First-principles data

formula	space group	functional	average volume per atom [Å^3/atom]	experiment
tetragonal PdPt2S3	P4_2/mmc	HSEsol	18.2	-
La2O3	R-3c	DFT-r2SCAN	17.6	La2O3 (Ia-3): volume = 18.62 Å³/atom (diffraction)
orthorhombic Ba3Mn4As2P4	Pmm2	DFT-r2SCAN	23.2	-
tetragonal KMn3O4	I-4	DFT-HSE06	13.6	-